Relaxed structures from a DFT study of interstitial Ni in GeO2 (P3121)

They can include metastable forms and reference structures, such as a clean host or a free molecule. Learned potentials proposed many of the starting structures, and made any amorphous part.

A periodic cell (Ge24NiO48, charge +2, atomic moments summing to 1.9 μB), relaxed in r2SCAN with forces of up to 0.14 eV/Å left:
73
Lattice="-4.9875 -8.6387 0 -9.9751 0 0 0 0 -11.3487" pbc="T T T"
Ge -11.059 -2.001 -11.344
Ge -6.029 -1.92 -11.33
O -9.164 -4.739 -10.843
O -4.219 -4.729 -10.841
O -1.687 -0.433 -10.813
O -6.616 -0.325 -10.681
Ni -10.637 -7.215 -10.627
O -13.84 -7.399 -9.961
O -8.697 -7.354 -10.021
O -11.295 -3.127 -9.984
O -6.296 -3.006 -9.974
Ge -5.264 -4.339 -9.457
Ge -10.192 -4.369 -9.437
Ge -7.868 -0.089 -9.372
Ge -2.707 -0.095 -9.426
O -11.066 -5.92 -9.078
O -6.334 -5.674 -9.023
O -8.832 -1.481 -8.98
O -3.844 -1.345 -8.968
O -4.263 -3.98 -8.053
O -11.823 -8.319 -7.998
O -6.75 -8.28 -8.023
O -9.286 -4.041 -7.98
Ge -6.16 -6.684 -7.569
Ge -11.127 -6.79 -7.469
Ge -8.644 -2.462 -7.501
Ge -3.662 -2.403 -7.545
O -4.479 -6.893 -7.09
O -6.959 -2.661 -7.062
O -1.973 -2.592 -7.09
O -9.467 -7.026 -6.973
O -6.984 -5.967 -6.189
O -11.98 -5.896 -6.238
O -9.461 -1.673 -6.16
O -4.479 -1.671 -6.169
Ge -3.673 -6.162 -5.701
Ge -6.151 -1.907 -5.68
Ge -1.173 -1.872 -5.69
Ge -8.628 -6.226 -5.627
O -6.792 -0.32 -5.253
O -9.265 -4.64 -5.203
O -4.244 -4.575 -5.211
O -1.809 -0.298 -5.219
O -13.772 -7.214 -4.282
O -11.294 -2.892 -4.251
O -8.797 -7.224 -4.167
O -6.334 -2.919 -4.243
Ge -12.764 -8.588 -3.838
Ge -7.78 -8.622 -3.79
Ge -10.206 -4.185 -3.785
Ge -5.251 -4.232 -3.8
O -6.251 -5.631 -3.394
O -11.278 -5.497 -3.25
O -3.814 -1.318 -3.284
O -8.82 -1.244 -3.269
O -11.674 -8.235 -2.476
O -6.761 -8.26 -2.383
O -9.157 -3.902 -2.389
O -4.276 -3.925 -2.356
Ge -5.999 -6.722 -2.052
Ge -11.084 -6.67 -1.996
Ge -3.583 -2.375 -1.89
Ge -8.56 -2.316 -1.891
O -4.354 -6.982 -1.486
O -1.909 -2.65 -1.413
O -6.875 -2.477 -1.412
O -9.562 -7.042 -1.098
O -6.753 -5.964 -0.609
O -4.364 -1.655 -0.458
O -11.924 -6.229 -0.43
O -9.378 -1.726 -0.438
Ge -3.695 -6.318 -0.001
Ge -8.348 -6.198 -0.026

A periodic cell (Ge24NiO48, charge +4, atomic moments summing to 1.9 μB), relaxed in r2SCAN with forces of up to 0.24 eV/Å left:
73
Lattice="-4.9875 -8.6387 0 -9.9751 0 0 0 0 -11.3487" pbc="T T T"
Ge -5.982 -2.08 -11.286
Ge -11.067 -1.907 -11.288
Ge -8.743 -6.239 -11.205
O -1.775 -0.336 -10.865
O -9.358 -4.656 -10.811
O -4.357 -4.415 -10.836
O -6.555 -0.413 -10.831
O -13.054 -7.241 -10.519
O -11.331 -2.927 -9.874
O -8.855 -7.338 -9.849
O -6.34 -2.943 -9.803
Ge -7.645 -0.008 -9.4
Ge -2.78 -0.037 -9.433
Ge -5.315 -4.316 -9.317
Ge -10.275 -4.226 -9.347
O -6.285 -5.727 -8.953
O -3.833 -1.37 -8.965
O -11.234 -5.636 -8.908
O -8.777 -1.24 -8.947
O -11.669 -8.253 -8.01
O -6.76 -8.328 -8.021
O -4.25 -3.991 -7.967
O -9.204 -3.865 -7.995
Ge -6.135 -6.769 -7.515
Ge -11.063 -6.672 -7.498
Ge -3.604 -2.402 -7.549
Ge -8.573 -2.297 -7.502
O -4.431 -6.953 -7.095
O -1.915 -2.633 -7.089
O -6.917 -2.583 -6.99
O -9.416 -6.962 -6.922
O -11.911 -6.049 -6.093
O -4.375 -1.721 -6.107
O -9.419 -1.554 -6.136
O -6.9 -6.1 -6.046
Ge -13.593 -6.306 -5.665
Ge -1.132 -1.836 -5.739
Ge -8.593 -6.143 -5.625
Ge -6.036 -1.962 -5.592
O -1.871 -0.286 -5.239
O -4.191 -4.74 -5.074
O -9.077 -4.549 -5.121
O -6.611 -0.377 -5.045
O -13.803 -7.368 -4.253
O -11.253 -2.813 -4.253
O -6.216 -3.002 -4.157
O -8.945 -7.316 -4.041
Ge -5.302 -4.434 -3.768
Ge -10.168 -4.102 -3.793
Ge -2.82 -0.157 -3.793
Ge -7.793 -0.068 -3.779
O -11.113 -5.585 -3.456
O -6.413 -5.7 -3.292
O -3.866 -1.483 -3.303
O -8.762 -1.361 -3.144
Ge -10.332 -6.99 -2.806
O -11.632 -8.162 -2.433
O -6.942 -8.374 -2.32
O -9.22 -3.969 -2.317
O -4.202 -4.121 -2.212
Ge -6.332 -6.788 -1.901
Ge -8.552 -2.441 -1.752
Ge -3.534 -2.418 -1.843
O -4.648 -6.871 -1.364
O -1.881 -2.691 -1.354
O -6.856 -2.678 -1.334
O -9.868 -7.079 -1.064
O -12.098 -5.802 -0.953
Ge -3.881 -5.405 -0.809
O -7.191 -5.983 -0.603
O -4.368 -1.682 -0.488
Ni -11.777 -7.429 -0.377
O -9.374 -1.692 -0.383

A periodic cell (Ge24NiO48, charge +4, atomic moments summing to 3.7 μB), relaxed in r2SCAN with forces of up to 0.23 eV/Å left:
73
Lattice="-4.9875 -8.6387 0 -9.9751 0 0 0 0 -11.3487" pbc="T T T"
Ge -6.032 -2.105 -11.256
Ge -1.109 -1.914 -11.286
Ge -8.697 -6.226 -11.227
O -1.781 -0.34 -10.858
O -9.336 -4.659 -10.815
O -4.364 -4.402 -10.847
O -6.638 -0.445 -10.825
O -13.111 -7.202 -10.439
O -8.852 -7.333 -9.876
O -11.341 -2.947 -9.882
O -6.362 -2.978 -9.774
Ge -12.678 -8.607 -9.37
Ge -10.272 -4.241 -9.365
Ge -2.785 -0.029 -9.434
Ge -5.302 -4.33 -9.317
O -3.833 -1.362 -8.954
O -11.239 -5.65 -8.913
O -6.27 -5.741 -8.949
O -8.797 -1.234 -8.932
O -11.669 -8.265 -7.995
O -6.763 -8.325 -8.021
O -4.232 -3.998 -7.973
O -9.215 -3.875 -8.003
Ge -6.121 -6.774 -7.51
Ge -11.068 -6.681 -7.494
Ge -3.596 -2.407 -7.548
Ge -8.581 -2.308 -7.508
O -4.421 -6.957 -7.077
O -1.907 -2.632 -7.094
O -6.923 -2.599 -6.999
O -9.417 -6.973 -6.93
O -11.905 -6.038 -6.09
O -4.375 -1.734 -6.106
O -9.414 -1.574 -6.125
O -6.9 -6.112 -6.045
Ge -1.128 -1.852 -5.732
Ge -13.585 -6.301 -5.649
Ge -8.595 -6.148 -5.636
Ge -6.042 -1.966 -5.611
O -1.863 -0.298 -5.238
O -4.19 -4.736 -5.064
O -9.092 -4.565 -5.123
O -6.615 -0.377 -5.07
O -11.262 -2.83 -4.251
O -13.786 -7.369 -4.243
O -6.221 -2.993 -4.164
O -8.927 -7.33 -4.058
Ge -5.31 -4.425 -3.768
Ge -10.18 -4.118 -3.794
Ge -2.796 -0.169 -3.784
Ge -7.772 -0.069 -3.781
O -11.119 -5.601 -3.44
O -6.417 -5.697 -3.298
O -3.885 -1.456 -3.284
O -8.749 -1.353 -3.145
Ge -10.284 -6.999 -2.83
O -11.582 -8.179 -2.457
O -6.919 -8.359 -2.322
O -9.231 -3.969 -2.32
O -4.231 -4.088 -2.212
Ge -6.299 -6.777 -1.904
Ge -8.572 -2.44 -1.756
Ge -3.572 -2.385 -1.816
O -4.606 -6.847 -1.399
O -1.914 -2.657 -1.356
O -6.884 -2.7 -1.319
O -9.789 -7.045 -1.117
O -12.097 -5.722 -0.928
Ge -3.873 -5.366 -0.833
O -7.126 -5.976 -0.583
O -4.423 -1.675 -0.461
Ni -11.734 -7.465 -0.442
O -9.395 -1.693 -0.391

A periodic cell (Ge24NiO48, charge -2), relaxed in r2SCAN with forces of up to 0.13 eV/Å left:
73
Lattice="-4.9875 -8.6387 0 -9.9751 0 0 0 0 -11.3487" pbc="T T T"
Ge -8.514 -6.345 -11.304
Ge -6.115 -1.941 -11.338
Ge -10.925 -1.888 -11.171
O -6.665 -0.337 -10.852
O -1.804 -0.331 -10.926
O -9.138 -4.758 -10.83
O -4.169 -4.671 -10.844
O -13.744 -7.304 -9.976
O -6.328 -3.038 -9.963
O -8.797 -7.379 -9.899
Ge -12.682 -8.615 -9.453
Ge -5.276 -4.37 -9.479
Ge -10.509 -4.173 -9.54
O -11.253 -2.476 -9.476
Ge -2.758 -0.095 -9.453
O -6.301 -5.731 -9.01
O -8.721 -1.342 -9.037
O -11.429 -5.59 -8.928
O -3.882 -1.353 -8.923
O -9.339 -3.988 -8.165
O -6.722 -8.358 -8.044
O -11.69 -8.25 -8.038
O -4.32 -4.005 -8.034
Ge -8.671 -2.45 -7.651
Ge -6.1 -6.77 -7.584
Ge -11.095 -6.651 -7.556
Ge -3.675 -2.438 -7.539
O -4.407 -6.958 -7.098
O -9.413 -6.895 -7.069
O -7.005 -2.7 -7.094
O -2.058 -2.793 -6.944
O -9.485 -1.706 -6.253
O -6.89 -6.055 -6.16
O -4.51 -1.713 -6.156
O -11.897 -6.021 -6.098
Ge -8.571 -6.252 -5.655
Ge -3.623 -6.234 -5.68
Ge -6.194 -1.961 -5.707
Ge -1.157 -1.96 -5.679
O -4.256 -4.664 -5.178
O -6.794 -0.364 -5.249
O -1.787 -0.38 -5.215
O -9.128 -4.653 -5.121
O -13.819 -7.3 -4.272
O -8.8 -7.328 -4.258
O -6.344 -2.985 -4.264
O -11.277 -2.981 -4.229
Ge -10.226 -4.317 -3.775
Ge -5.282 -4.309 -3.774
Ge -7.784 -0.01 -3.829
Ge -2.75 -0.021 -3.769
O -8.779 -1.399 -3.387
O -11.211 -5.707 -3.301
O -6.322 -5.654 -3.285
O -3.75 -1.376 -3.246
O -11.717 -8.361 -2.422
O -6.642 -8.315 -2.422
O -4.267 -3.979 -2.354
O -9.391 -3.862 -2.253
Ge -10.999 -6.828 -1.938
Ge -6.043 -6.738 -1.904
Ge -8.644 -2.275 -1.851
Ge -3.576 -2.435 -1.827
O -4.339 -6.911 -1.461
O -9.328 -7.03 -1.401
O -6.98 -2.636 -1.377
O -1.938 -2.731 -1.189
O -11.831 -6.029 -0.56
O -9.399 -1.279 -0.592
O -6.838 -6.073 -0.466
O -4.44 -1.7 -0.466
Ni -10.672 -4.108 -0.444
Ge -13.526 -6.241 -0.024

A periodic cell (Ge24NiO48, charge -1, atomic moments summing to 1 μB), relaxed in r2SCAN with forces of up to 0.12 eV/Å left:
73
Lattice="-4.9875 -8.6387 0 -9.9751 0 0 0 0 -11.3487" pbc="T T T"
Ge -11.09 -1.949 -11.334
Ge -6.135 -1.887 -11.301
Ni -10.667 -7.07 -10.892
O -4.381 -4.672 -10.864
O -8.858 -4.476 -10.755
O -1.731 -0.391 -10.831
O -6.773 -0.309 -10.75
O -13.919 -7.3 -9.952
O -8.806 -7.348 -10.048
O -11.23 -3.048 -9.957
O -6.304 -2.893 -9.865
Ge -7.757 -8.625 -9.465
Ge -10.078 -4.306 -9.507
Ge -12.89 -8.605 -9.398
Ge -5.324 -4.296 -9.431
O -11.087 -5.74 -9.116
O -3.771 -1.354 -8.956
O -6.378 -5.59 -8.884
O -8.854 -1.35 -8.894
O -6.74 -8.264 -8.056
O -11.815 -8.202 -8.051
O -4.249 -3.971 -8.058
O -9.286 -3.971 -7.959
Ge -11.095 -6.662 -7.588
Ge -3.593 -2.414 -7.557
Ge -6.123 -6.701 -7.54
Ge -8.608 -2.417 -7.496
O -9.429 -6.916 -7.109
O -4.44 -6.921 -7.066
O -1.927 -2.672 -7.056
O -6.919 -2.637 -7.06
O -11.935 -5.894 -6.24
O -4.423 -1.721 -6.16
O -6.937 -6.056 -6.112
O -9.415 -1.755 -6.082
Ge -8.619 -6.299 -5.658
Ge -3.606 -6.213 -5.674
Ge -6.095 -1.933 -5.657
Ge -11.094 -2.028 -5.618
O -4.274 -4.668 -5.16
O -1.748 -0.455 -5.169
O -6.752 -0.357 -5.247
O -9.213 -4.75 -5.085
O -8.896 -7.53 -4.442
O -13.707 -7.273 -4.281
O -11.304 -3.104 -4.242
O -6.3 -2.975 -4.246
Ge -12.644 -8.585 -3.772
Ge -2.78 -0.062 -3.787
Ge -10.245 -4.411 -3.679
Ge -5.293 -4.338 -3.747
O -6.358 -5.659 -3.297
O -3.811 -1.4 -3.28
O -8.752 -1.253 -3.298
O -11.251 -5.738 -3.159
O -11.547 -8.349 -2.428
O -6.701 -8.349 -2.433
O -4.313 -3.969 -2.323
O -9.271 -3.856 -2.316
O -8.879 -6.604 -1.976
Ge -6.252 -6.73 -1.878
Ge -8.607 -2.296 -1.89
Ge -10.745 -6.849 -1.8
Ge -3.65 -2.41 -1.847
O -4.548 -6.974 -1.448
O -1.979 -2.65 -1.356
O -6.947 -2.565 -1.355
O -12.069 -6.019 -0.497
O -9.434 -1.615 -0.484
O -4.466 -1.65 -0.464
O -6.889 -6.072 -0.374
Ge -8.681 -6.126 -0.199
Ge -3.765 -6.245 -0.054

A periodic cell (Ge24NiO48, charge +1, atomic moments summing to 1 μB), relaxed in r2SCAN:
73
Lattice="-4.9875 -8.6387 0 -9.9751 0 0 0 0 -11.3487" pbc="T T T"
Ge -6.061 -1.977 -11.345
O -1.733 -0.391 -10.866
O -4.223 -4.723 -10.84
O -9.075 -4.618 -10.809
O -6.674 -0.389 -10.789
Ni -10.793 -7.221 -10.406
O -13.906 -7.406 -9.999
O -8.795 -7.373 -10.018
O -11.253 -3.024 -9.968
O -6.276 -3.014 -9.941
Ge -2.738 -0.059 -9.462
Ge -10.137 -4.266 -9.435
Ge -5.247 -4.349 -9.438
Ge -7.809 -0.011 -9.427
O -11.073 -5.748 -9.045
O -6.321 -5.661 -8.969
O -8.768 -1.404 -8.975
O -3.812 -1.361 -8.975
O -6.763 -8.283 -8.049
O -11.831 -8.245 -7.988
O -9.234 -3.952 -7.966
O -4.217 -3.988 -8.048
Ge -6.146 -6.71 -7.555
Ge -3.604 -2.41 -7.558
Ge -11.114 -6.705 -7.507
Ge -8.571 -2.381 -7.509
O -4.464 -6.93 -7.083
O -6.893 -2.618 -7.056
O -1.915 -2.61 -7.1
O -9.453 -6.973 -7.025
O -6.961 -6.004 -6.16
O -11.972 -5.882 -6.221
O -4.404 -1.698 -6.155
O -9.412 -1.645 -6.147
Ge -3.655 -6.202 -5.692
Ge -6.076 -1.913 -5.655
Ge -1.121 -1.893 -5.692
Ge -8.621 -6.245 -5.637
O -9.273 -4.681 -5.168
O -4.293 -4.645 -5.19
O -6.713 -0.33 -5.216
O -1.779 -0.329 -5.22
O -13.753 -7.268 -4.291
O -11.286 -2.923 -4.269
O -8.825 -7.308 -4.242
O -6.306 -2.943 -4.239
Ge -12.723 -8.614 -3.821
Ge -10.257 -4.254 -3.767
Ge -5.28 -4.295 -3.767
Ge -2.785 -0.013 -3.804
O -6.337 -5.63 -3.311
O -3.808 -1.354 -3.304
O -8.775 -1.293 -3.299
O -11.363 -5.53 -3.238
O -11.679 -8.257 -2.433
O -6.754 -8.296 -2.402
O -4.264 -3.964 -2.358
O -9.224 -3.917 -2.375
Ge -11.079 -6.685 -1.953
Ge -6.12 -6.726 -1.949
Ge -8.572 -2.352 -1.903
Ge -3.592 -2.402 -1.901
O -4.428 -6.937 -1.492
O -9.386 -6.835 -1.472
O -1.919 -2.662 -1.409
O -6.902 -2.605 -1.408
O -6.868 -6.067 -0.483
O -9.393 -1.673 -0.49
O -4.397 -1.696 -0.485
O -11.929 -6.241 -0.415
Ge -3.705 -6.311 -0.024
Ge -8.554 -6.202 -0.032
Ge -11.066 -1.95 -0.021

A periodic cell (Ge24NiO48, charge +3, atomic moments summing to 1 μB), relaxed in r2SCAN with forces of up to 0.32 eV/Å left:
73
Lattice="-4.9875 -8.6387 0 -9.9751 0 0 0 0 -11.3487" pbc="T T T"
Ge -5.984 -2.109 -11.255
Ge -1.101 -1.907 -11.3
Ge -8.731 -6.237 -11.196
O -4.412 -4.477 -10.897
O -1.783 -0.34 -10.86
O -9.31 -4.644 -10.79
O -6.517 -0.461 -10.78
O -13.038 -7.249 -10.521
O -11.334 -2.929 -9.886
O -8.845 -7.335 -9.835
O -6.339 -3.001 -9.788
Ge -12.633 -8.629 -9.42
Ge -5.301 -4.376 -9.355
Ge -10.271 -4.224 -9.356
Ge -2.789 -0.051 -9.429
O -3.848 -1.382 -8.972
O -6.29 -5.764 -8.949
O -11.221 -5.635 -8.912
O -8.781 -1.223 -8.945
O -6.778 -8.351 -8.005
O -11.699 -8.248 -7.993
O -4.235 -4.025 -8.003
O -9.232 -3.844 -7.986
Ge -3.626 -2.427 -7.564
Ge -6.153 -6.789 -7.503
Ge -11.076 -6.673 -7.503
Ge -8.59 -2.277 -7.508
O -4.45 -6.966 -7.083
O -1.936 -2.626 -7.091
O -6.945 -2.591 -6.977
O -9.434 -6.953 -6.902
O -11.934 -6.019 -6.119
O -4.395 -1.748 -6.121
O -9.449 -1.528 -6.148
O -6.915 -6.116 -6.039
Ge -1.163 -1.804 -5.751
Ge -13.603 -6.302 -5.667
Ge -8.606 -6.14 -5.602
Ge -6.053 -1.968 -5.59
O -1.913 -0.268 -5.228
O -4.219 -4.742 -5.083
O -9.037 -4.513 -5.14
O -6.623 -0.38 -5.058
O -13.8 -7.369 -4.26
O -11.245 -2.782 -4.264
O -6.214 -2.997 -4.147
O -8.961 -7.281 -4.021
Ge -10.144 -4.061 -3.826
Ge -2.849 -0.126 -3.769
Ge -7.77 -0.047 -3.767
Ge -5.291 -4.425 -3.744
O -11.089 -5.545 -3.541
O -6.422 -5.681 -3.282
O -3.869 -1.477 -3.293
O -8.736 -1.35 -3.139
Ge -10.371 -6.908 -2.761
O -11.624 -8.132 -2.436
O -6.944 -8.349 -2.315
O -9.218 -3.953 -2.332
O -4.184 -4.137 -2.227
Ge -6.315 -6.768 -1.888
Ge -3.546 -2.443 -1.845
Ge -8.543 -2.434 -1.746
O -4.635 -6.892 -1.399
O -1.876 -2.663 -1.378
O -6.856 -2.692 -1.319
O -9.829 -7.089 -1.057
O -12.032 -5.776 -0.959
Ge -3.771 -5.492 -0.799
O -7.175 -5.978 -0.583
O -4.369 -1.726 -0.478
Ni -11.719 -7.454 -0.355
O -9.379 -1.696 -0.383

A periodic cell (Ge24NiO48, charge +3, atomic moments summing to 2.8 μB), relaxed in r2SCAN with forces of up to 0.18 eV/Å left:
73
Lattice="-4.9875 -8.6387 0 -9.9751 0 0 0 0 -11.3487" pbc="T T T"
Ge -11.074 -1.911 -11.302
Ge -8.697 -6.234 -11.215
Ge -6.007 -2.097 -11.218
O -4.402 -4.423 -10.853
O -1.773 -0.344 -10.853
O -9.29 -4.647 -10.801
O -6.603 -0.47 -10.794
O -13.143 -7.22 -10.47
O -8.837 -7.335 -9.856
O -11.331 -2.954 -9.903
O -6.361 -3.002 -9.757
Ge -12.696 -8.604 -9.425
Ge -10.255 -4.235 -9.366
Ge -2.792 -0.052 -9.433
Ge -5.315 -4.364 -9.318
O -3.846 -1.387 -8.97
O -6.289 -5.769 -8.937
O -11.209 -5.649 -8.936
O -8.807 -1.232 -8.936
O -6.783 -8.359 -8.004
O -11.715 -8.256 -8.013
O -4.234 -4.026 -7.977
O -9.225 -3.859 -7.987
Ge -3.614 -2.426 -7.559
Ge -6.15 -6.803 -7.498
Ge -11.089 -6.685 -7.521
Ge -8.578 -2.29 -7.514
O -4.45 -6.975 -7.069
O -1.922 -2.636 -7.097
O -6.934 -2.615 -6.98
O -9.445 -6.961 -6.916
O -11.937 -6.01 -6.136
O -4.381 -1.75 -6.114
O -9.427 -1.555 -6.138
O -6.919 -6.124 -6.042
Ge -13.6 -6.296 -5.661
Ge -1.141 -1.832 -5.75
Ge -8.613 -6.145 -5.622
Ge -6.045 -1.971 -5.601
O -1.884 -0.29 -5.234
O -4.216 -4.739 -5.067
O -9.045 -4.529 -5.133
O -6.623 -0.38 -5.09
O -13.781 -7.366 -4.254
O -11.244 -2.805 -4.262
O -6.212 -2.982 -4.145
O -8.933 -7.303 -4.05
Ge -10.148 -4.085 -3.811
Ge -7.752 -0.053 -3.783
Ge -2.817 -0.141 -3.777
Ge -5.298 -4.413 -3.736
O -11.075 -5.579 -3.519
O -6.428 -5.674 -3.284
O -3.876 -1.453 -3.279
O -8.715 -1.347 -3.135
Ge -10.308 -6.947 -2.787
O -11.584 -8.153 -2.462
O -6.92 -8.348 -2.322
O -9.213 -3.952 -2.326
O -4.219 -4.106 -2.204
Ge -6.301 -6.764 -1.896
Ge -3.572 -2.412 -1.822
Ge -8.53 -2.435 -1.744
O -4.611 -6.856 -1.417
O -1.897 -2.639 -1.381
O -6.854 -2.71 -1.292
O -9.772 -7.058 -1.093
O -12.071 -5.718 -0.975
Ge -3.818 -5.437 -0.77
O -7.115 -5.982 -0.556
O -4.394 -1.698 -0.452
Ni -11.805 -7.437 -0.426
O -9.382 -1.691 -0.392

A periodic cell (Ge24NiO48, charge +3, atomic moments summing to 1 μB), relaxed in r2SCAN with forces of up to 0.18 eV/Å left:
73
Lattice="-4.9875 -8.6387 0 -9.9751 0 0 0 0 -11.3487" pbc="T T T"
Ge -8.65 -6.165 -11.322
Ge -1.135 -1.949 -11.26
Ge -6.318 -1.806 -11.318
O -4.133 -4.553 -11.004
O -2.131 -0.433 -11.005
O -9.373 -4.623 -10.921
O -6.792 -0.205 -10.837
O -13.741 -7.163 -9.875
O -8.764 -7.159 -9.869
O -6.283 -2.913 -9.945
O -11.298 -2.932 -9.84
Ge -7.791 -8.519 -9.363
Ge -10.216 -4.278 -9.388
Ge -5.185 -4.165 -9.43
Ge -12.719 -8.516 -9.34
O -6.077 -5.618 -9.088
O -8.705 -1.286 -8.954
O -11.247 -5.614 -8.926
O -3.785 -1.219 -8.818
O -6.487 -8.234 -8.238
O -9.091 -3.926 -8.089
O -4.08 -3.875 -8.12
O -11.62 -8.242 -8.01
Ge -5.886 -6.67 -7.661
Ge -8.477 -2.361 -7.554
Ge -10.971 -6.674 -7.532
Ge -3.489 -2.336 -7.468
O -9.264 -6.913 -7.17
O -4.238 -6.957 -7.128
O -6.791 -2.617 -7.086
O -1.807 -2.616 -7.069
O -6.75 -5.995 -6.275
O -11.756 -6.021 -6.095
O -9.288 -1.708 -6.127
O -4.302 -1.761 -5.998
Ge -8.427 -6.201 -5.789
Ge -13.44 -6.307 -5.668
Ge -10.941 -2.031 -5.627
Ge -6.023 -1.987 -5.623
O -9.061 -4.663 -5.213
O -4.151 -4.745 -5.203
O -1.656 -0.47 -5.137
O -6.631 -0.422 -5.111
O -8.7 -7.272 -4.404
O -13.703 -7.351 -4.268
O -11.201 -3.111 -4.259
O -6.21 -3.059 -4.218
Ge -5.241 -4.47 -3.862
Ge -2.85 -0.066 -3.945
Ge -10.141 -4.453 -3.832
Ge -7.737 -0.089 -3.782
O -11.091 -5.858 -3.359
O -6.292 -5.824 -3.412
O -8.819 -1.411 -3.343
O -3.928 -1.049 -2.913
O -4.262 -4.325 -2.363
O -11.807 -8.389 -2.29
O -6.956 -8.297 -2.328
O -9.259 -4.053 -2.337
Ge -11.063 -6.849 -1.917
Ge -6.183 -6.708 -1.902
Ge -8.682 -2.448 -1.931
O -4.577 -7.093 -1.295
O -7.032 -2.635 -1.327
Ni -3.267 -0.573 -1.302
O -9.439 -7.233 -1.213
O -2.216 -2.551 -1.242
Ge -3.797 -3.341 -1.05
O -11.97 -5.952 -0.66
O -7.015 -5.914 -0.57
O -9.543 -1.643 -0.58
O -4.557 -1.801 -0.481
Ge -13.57 -6.336 -0.054

A periodic cell (Ge24NiO48, charge +3, atomic moments summing to 2.8 μB), relaxed in r2SCAN with forces of up to 0.30 eV/Å left:
73
Lattice="-4.9875 -8.6387 0 -9.9751 0 0 0 0 -11.3487" pbc="T T T"
Ge -8.591 -6.173 -11.311
Ge -6.393 -1.87 -11.289
Ge -1.165 -1.923 -11.262
O -4.138 -4.56 -10.983
O -2.107 -0.408 -10.973
O -9.343 -4.64 -10.936
O -6.832 -0.249 -10.833
O -13.735 -7.156 -9.857
O -8.738 -7.156 -9.856
O -11.305 -2.965 -9.879
O -6.364 -2.983 -9.918
Ge -10.211 -4.294 -9.417
Ge -5.218 -4.195 -9.411
Ge -12.734 -8.528 -9.333
Ge -7.777 -8.53 -9.349
O -6.087 -5.66 -9.067
O -8.722 -1.298 -8.951
O -11.242 -5.627 -8.942
O -3.79 -1.231 -8.837
O -6.502 -8.259 -8.186
O -9.091 -3.947 -8.109
O -4.095 -3.891 -8.12
O -11.63 -8.248 -8.007
Ge -5.898 -6.692 -7.626
Ge -8.47 -2.388 -7.567
Ge -10.983 -6.676 -7.538
Ge -3.495 -2.347 -7.488
O -9.281 -6.923 -7.159
O -4.247 -6.963 -7.097
O -6.784 -2.629 -7.094
O -1.811 -2.629 -7.096
O -6.768 -6 -6.253
O -11.761 -6.011 -6.101
O -9.279 -1.747 -6.135
O -4.299 -1.753 -6.028
Ge -8.451 -6.198 -5.783
Ge -13.441 -6.294 -5.651
Ge -10.941 -2.042 -5.659
Ge -6.015 -1.965 -5.645
O -9.091 -4.663 -5.213
O -4.132 -4.721 -5.198
O -1.602 -0.45 -5.19
O -6.64 -0.404 -5.136
O -8.69 -7.276 -4.389
O -11.229 -3.099 -4.276
O -13.688 -7.336 -4.244
O -6.188 -3.01 -4.218
Ge -7.697 -8.626 -3.946
Ge -5.215 -4.417 -3.858
Ge -10.182 -4.449 -3.841
Ge -7.723 -0.086 -3.784
O -11.095 -5.878 -3.356
O -6.271 -5.763 -3.41
O -8.817 -1.398 -3.348
O -3.814 -1.082 -2.987
O -6.878 -8.24 -2.35
O -4.235 -4.295 -2.359
O -11.74 -8.413 -2.311
O -9.322 -4.042 -2.342
Ge -11.048 -6.856 -1.904
Ge -6.114 -6.676 -1.923
Ge -8.724 -2.445 -1.939
O -4.512 -7.063 -1.306
O -7.092 -2.681 -1.317
Ni -3.387 -0.481 -1.313
O -9.41 -7.258 -1.199
O -2.284 -2.49 -1.23
Ge -3.838 -3.324 -1.01
O -11.926 -5.969 -0.627
O -6.966 -5.919 -0.571
O -9.574 -1.631 -0.593
O -4.659 -1.831 -0.467
Ge -13.54 -6.326 -0.031

A periodic cell (Ge24NiO48, charge +2, atomic moments summing to 2 μB), relaxed in r2SCAN with forces of up to 0.17 eV/Å left:
73
Lattice="-4.9875 -8.6387 0 -9.9751 0 0 0 0 -11.3487" pbc="T T T"
Ge -8.818 -6.354 -11.341
Ge -13.418 -6.164 -11.269
O -6.749 -0.367 -10.876
O -1.789 -0.439 -10.887
O -9.304 -4.756 -10.829
O -3.997 -4.574 -10.787
Ni -5.755 -7.351 -10.396
O -9.028 -7.481 -9.986
O -6.23 -2.975 -9.963
O -13.723 -7.326 -9.906
O -11.285 -2.988 -9.902
Ge -2.942 -0.124 -9.519
Ge -10.275 -4.342 -9.401
Ge -5.091 -4.193 -9.442
Ge -7.699 -0.081 -9.423
O -5.995 -5.698 -9.114
O -11.344 -5.671 -8.954
O -8.783 -1.379 -8.966
O -3.827 -1.445 -8.862
O -6.564 -8.081 -8.555
O -11.705 -8.326 -8.027
O -9.208 -4.005 -8.04
O -4.231 -3.986 -7.929
Ge -6.069 -6.654 -7.577
Ge -11.138 -6.732 -7.544
Ge -8.576 -2.433 -7.549
Ge -3.568 -2.441 -7.407
O -9.443 -6.95 -7.106
O -6.89 -2.659 -7.086
O -4.459 -7.007 -7.005
O -1.869 -2.624 -7.046
O -6.979 -5.993 -6.252
O -11.95 -6.042 -6.141
O -9.361 -1.709 -6.142
O -4.421 -1.701 -6.066
Ge -8.648 -6.239 -5.703
Ge -6.121 -1.948 -5.66
Ge -3.634 -6.28 -5.605
Ge -11.024 -1.944 -5.628
O -1.753 -0.368 -5.258
O -9.237 -4.665 -5.196
O -6.779 -0.378 -5.207
O -4.298 -4.718 -5.14
O -8.758 -7.295 -4.292
O -13.81 -7.324 -4.19
O -11.272 -2.981 -4.227
O -6.327 -2.982 -4.241
Ge -10.237 -4.333 -3.774
Ge -7.806 -0.078 -3.809
Ge -2.747 -0.013 -3.836
Ge -5.266 -4.283 -3.729
O -11.295 -5.687 -3.376
O -8.836 -1.408 -3.302
O -3.778 -1.332 -3.295
O -6.336 -5.581 -3.168
O -11.808 -8.342 -2.384
O -6.679 -8.296 -2.448
O -9.24 -4.018 -2.346
O -4.249 -3.953 -2.328
Ge -11.098 -6.787 -2.025
Ge -6.196 -6.724 -1.867
Ge -8.593 -2.443 -1.892
Ge -3.587 -2.378 -1.889
O -9.434 -7.009 -1.497
O -6.914 -2.67 -1.403
O -1.926 -2.691 -1.405
O -4.707 -7.001 -0.898
O -11.831 -6.048 -0.578
O -9.402 -1.733 -0.476
O -4.404 -1.664 -0.483
O -7.062 -6.329 -0.324
Ge -11.065 -2.032 -0.013
Ge -6.091 -1.92 -0.037
